DFT results

## ZrSi5C2Ge4 (Cm)
PET-OMat-S (machine-learned potential) results
G_Hill: 38.50 GPa
isotropic Young's modulus in the Voigt–Reuss–Hill (VRH) scheme: 100.8 GPa
Poisson's ratio (Voigt–Reuss–Hill average): 0.309
longitudinal wave velocity of the polycrystalline aggregate: 5.845 km s⁻¹
polycrystalline shear wave velocity: 3.075 km s⁻¹
θD from elastic constants: 386.6 K

## PtMg2Li (Fm-3m), -0.5% (001) biaxial strain
PET-OMAD-S (machine-learned potential) results
atomic volume: 16.0 Å³/atom

## AlGa2P3 (I-4m2)
r2SCAN+D3(BJ) results
computed band gap: 1.93 eV

## NbTiSi4 (Amm2)
PBE results
a-axis length: 3.598 Å
b lattice parameter: 3.556 Å
lattice constant c: 13.81 Å
ρ: 4.758 g cm⁻³
average nearest-neighbor distance ⟨dNN⟩: 2.521 Å

## Al4AgNiIr2 (Cmmm)
SevenNet-0 (machine-learned potential) results
atomic volume: 14.1 Å³/atom

## Pd7Rh6Fe13 (R-3)
PBE results
a-axis length: 15.40 Å
lattice constant c: 5.208 Å

## HfZrSiGe (Pm), -2% biaxial strain in the (001) plane
r2SCAN results
distance from Zr to its farthest first-shell neighbor: 3.099 Å
strain along the (001) plane normal: 1.939 %

## InTlMg2H6 (P4/mmm), +2.4% (100) biaxial strain
PBE results
computed band gap: 0.15 eV

## ZrWMo2Se2Te6 (Pm), at 2 GPa
rev-vdW-DF2 results
electronic DOS in a window of about ±0.4 eV centered on the Fermi energy: 0.438 states/eV per atom

## NbWS2Se2 (P3m1)
GFN1-xTB (tight binding) results
remark: without LO-TO splitting
highest phonon wavenumber at q = 0 (without LO–TO splitting): 408 cm^-1

## ordered Sc0.5Al0.5N (Pna21)
PBE results
atomic volume: 12.4 Å³/atom

## ZnLi2 (I4/mmm)
PBE results
remark: doubtful
average nearest-neighbor distance ⟨dNN⟩: 2.787 Å

## In6AlAs4Sb3 (R3m)
PET-OMat-S (machine-learned potential) results
lowest Γ-point phonon frequency excluding acoustic modes (imaginary reported as negative): 21.38 cm^-1

## Nb2Na2O3Se3 (R3)
SevenNet-l3i5 (machine-learned potential) results
formation enthalpy: -1.44 eV/atom

## 2H-Si0.5Ge0.5
PET-MAD-S 1.6 (machine-learned potential) results
remark: without LO-TO splitting
highest phonon wavenumber at q = 0 (without LO–TO splitting): 413 cm^-1
experiment: Si0.5Ge0.5 (diamond-type random alloy, Fd-3m): highest zone-centre phonon 490 cm⁻¹ (film, 300 K, Raman scattering)

## SnTi2PbO6 (P4/mmm)
PBE results
a-axis length: 3.956 Å
lattice constant c: 7.911 Å
ρ: 6.944 g cm⁻³
average nearest-neighbor distance ⟨dNN⟩: 2.138 Å

## HfTe2 (P-3m1), +2.4% uniaxial strain along [0001]
PBE+D3(BJ) results
atomic volume: 29.1 Å³/atom

## AlGa3In2N6 (Cm)
PBEsol results
minimum distance from In to its nearest neighbors: 2.085 Å
distance from In to its farthest first-shell neighbor: 2.177 Å

## CdSnO2 (Cm)
rVV10 results
formation enthalpy: -1.20 eV/atom

## MgLi2I4 (P-42m)
PBE results
ρ: 3.416 g cm⁻³
average nearest-neighbor distance ⟨dNN⟩: 2.776 Å
a-axis length: 6.518 Å
lattice constant c: 6.246 Å
mean Mg-site bond distance (CN = 4): 2.767 Å

## ZrSSe (P-3m1)
r2SCAN+D3(BJ) results
single-crystal elastic constant C33: 38.69 GPa
single-crystal elastic constant C44: 10.63 GPa
Poisson's ratio (Voigt–Reuss–Hill average): 0.221

## Ge2Si3C5 (R3m)
PBEsol results
atomic volume: 10.9 Å³/atom

## Co4GeSi3 (R3), +2.4% shear strain between [0001] and [11-20]
PBEsol results
average nearest-neighbor distance ⟨dNN⟩: 2.303 Å
minimum distance from Co to its nearest neighbors: 2.288 Å
distance from Co to its farthest first-shell neighbor: 2.794 Å

## high quartz (silicon dioxide), +2% (11-20) biaxial strain
r2SCAN+D4 results
remark: doubtful
hole conductivity effective mass (directional harmonic mean): 2.603 mₑ